Within PBEsol, orthorhombic AgInBaSSe2 (Cmcm, orthorhombic) is found to have a V/N of 24.3 A^3/atom.
Within r2SCAN, hexagonal AlIr6Y2B3 (P-6m2, hexagonal) is found to have a V/N of 14.3 A^3/atom.
Within SevenNet-l3i5 (machine-learned potential), tetragonal Al8Ru3FeNi4La4 (I-42m, tetragonal) is found to have a V/N of 18.0 A^3/atom.
orthorhombic ZrCo2Ge2 (Fmmm, orthorhombic) was studied in HISS+SOC, where its V/N equals 14.0 A^3/atom.
Within PET-MAD-S 1.6 (machine-learned potential), Ba2N (R-3m) is found to have a V/N of 34.2 A^3/atom. In the lab, it shows a volume of 35.03 Å³/atom (293 K, diffraction).
Within SCAN+rVV10, trigonal BeBaPH (P3m1, trigonal) is found to have a V/N of 17.2 A^3/atom.
Within PBEsol, Nb2AlCo5 (C222) is found to have a V/N of 12.2 A^3/atom.
Within PET-MAD-S 1.6 (machine-learned potential), tetragonal lithium aluminum disulfide (I-42d, tetragonal) is found to have a V/N of 19.9 A^3/atom.
clinopyroxene FeNaGe2O6 was studied in r2SCAN (remark: not the ground state), where its V/N equals 11.8 A^3/atom.
Within PBEsol, K2NH5 (Cm) is found to have a V/N of 15.2 A^3/atom.
MAX-phase niobium gallium carbide was studied in SevenNet-l3i5 (machine-learned potential), where its V/N equals 14.8 A^3/atom.
cubic InFe7N2 (Fm-3m, cubic) was studied in SevenNet-l3i5 (machine-learned potential), where its V/N equals 11.0 A^3/atom.
PbBiO2F (P21/m) was studied in r²SCAN+rVV10, where its V/N equals 17.7 A^3/atom.
hexagonal CuMgCa (P-62m, hexagonal) was studied in PBEsol, where its V/N equals 22.0 A^3/atom.
tetragonal Ru2MnHf3 (P4/mmm, tetragonal) was studied in MACE-MPA-0 (machine-learned potential), where its V/N equals 16.6 A^3/atom.
orthorhombic Li3PTe4 (Pmn2_1, orthorhombic) was studied in SOGGA, where its V/N equals 27.8 A^3/atom.
Within PET-OMat-S (machine-learned potential), monoclinic Ga5InZn2Sr2 (C2, monoclinic) is found to have a V/N of 22.3 A^3/atom.
Within r2SCAN, MgY2CoO6 (R-3) is found to have a V/N of 10.6 A^3/atom.
Within MACE-MPA-0 (machine-learned potential), monoclinic BeMg3Ge4P8 (C2, monoclinic) is found to have a V/N of 21.3 A^3/atom.
triclinic Bi5Sn2Cs6Sb (P1, triclinic) was studied in PET-MAD-S 1.6 (machine-learned potential), where its V/N equals 48.0 A^3/atom.
Within PET-MAD-S 1.6 (machine-learned potential), orthorhombic Sc4SbP2S (Cmmm, orthorhombic) is found to have a V/N of 20.1 A^3/atom.
Within PBEsol, trigonal AlCu2Ni3 (P-3m1, trigonal) is found to have a V/N of 11.1 A^3/atom.
Within PBEsol, tetragonal Pt5Fe4V (P4/mmm, tetragonal) is found to have a V/N of 13.5 A^3/atom.
In3GaPAs3 (Cm) was studied in r2SCAN, where its V/N equals 26.4 A^3/atom.
Within PET-OMAD-S+D3(BJ) (machine-learned potential), rhombohedral ZnMgSSe (R3m, rhombohedral) is found to have a V/N of 21.8 A^3/atom.
orthorhombic Au3Ba6SbAs2 (Immm, orthorhombic) was studied in PBEsol, where its V/N equals 31.0 A^3/atom.
Within MACE-MPA-0 (machine-learned potential), tetragonal Au2NbZr5 (P-4m2, tetragonal) is found to have a V/N of 20.1 A^3/atom.
hexagonal Ni2Cu3La (P6/mmm, hexagonal) was studied in MACE-MPA-0 (machine-learned potential), where its V/N equals 15.3 A^3/atom.
tetragonal NiPd3Fe4 (I4/mmm, tetragonal) was studied in SevenNet-0 (machine-learned potential), where its V/N equals 13.3 A^3/atom.
Within PET-OMat-S (machine-learned potential), tetragonal CuAu6 (I4/mmm, tetragonal) (remark: doubtful: the cells may differ in a second way, such as a distortion that only some of them made, so their differences needn't come from the stated change) is found to have a V/N of 17.1 A^3/atom.
monoclinic V7NbB8 (C2, monoclinic) was studied in PET-OMat-S (machine-learned potential), where its V/N equals 9.5 A^3/atom.
Within PBEsol, orthorhombic MgSrGe3 (Cmcm, orthorhombic) is found to have a V/N of 22.9 A^3/atom.